Calculated properties

Q: What does PET-MAD-S 1.6 (machine-learned potential) give for fluorite-type lanthanum dihydride?
A: The mean atomic volume is 15.2 Å³/atom.
Experimentally, it has a volume of 15.00 Å³/atom (diffraction).

Task: estimate the SevenNet-0 (machine-learned potential) result for Lu2InGaO6 [P-6m2, #187].
Answer: mean atomic volume 13.1 Å³/atom

Task: estimate the SevenNet-0 (machine-learned potential) result for Sn3Ge3N8 [R-3m].
Answer: mean atomic volume 12.0 Å³/atom

Task: estimate the DFT (PBEsol) result for palladium silicide (Pd2Si) [P-62m, #189].
Answer: mean atomic volume 13.9 Å³/atom
Measurements on it find a volume of 13.94 Å³/atom (diffraction).

Task: estimate the DFT-LDA result for AsGaY2N4 [Pm, #6].
Answer: mean atomic volume 14.7 Å³/atom

Q: What does DFT (PBE) give for KNaLi2Se2 [P4mm, #99] (biaxial ε∥ = +1%, (001) plane)?
A: The mean atomic volume is 23.0 Å³/atom.

Task: estimate the DFT (PBE) result for CuAlCr4S8 [F-43m, #216] (4 GPa).
Answer: mean atomic volume 17.0 Å³/atom

Q: What does PET-OMat-S (machine-learned potential) give for In2GaAl3As6 [P3m1, #156]?
A: The mean atomic volume is 25.5 Å³/atom.

Task: estimate the DFT (PBE) result for TbMn2GaAl2 [Cmcm, #63].
Answer: mean atomic volume 17.3 Å³/atom

Q: What does MACE-MPA-0 (machine-learned potential) give for GeZr2O6 [Immm, #71]?
A: The mean atomic volume is 10.8 Å³/atom.

Task: estimate the MACE-MPA-0 (machine-learned potential) result for LuSc2N3 [Immm, #71] (+2.4% [001] uniaxial strain).
Answer: mean atomic volume 12.4 Å³/atom

Q: What does DFT-LDA give for TiZrCN [P4/mmm]?
A: The mean atomic volume is 10.9 Å³/atom.

Task: estimate the DFT (PBE) result for tantalum(V) nitride (Ta3N5) [Cmcm, #63] (biaxial ε∥ = +1.6%, (001) plane).
Answer: mean atomic volume 13.3 Å³/atom
Experiment gives unstrained Ta3N5 (Cmcm) a volume of 12.82 Å³/atom (diffraction).

Q: What does DFT (PBEsol) give for VRu2NbO8 [Pm, #6]?
A: The mean atomic volume is 10.6 Å³/atom.

Task: estimate the DFT (PBEsol) result for Ca2SnPbO6 [P4/mmm, #123].
Answer: mean atomic volume 13.9 Å³/atom

Task: estimate the SevenNet-l3i5 (machine-learned potential) result for NbReB [Fmmm, #69] (-1.5% [001] uniaxial strain).
Answer: mean atomic volume 12.6 Å³/atom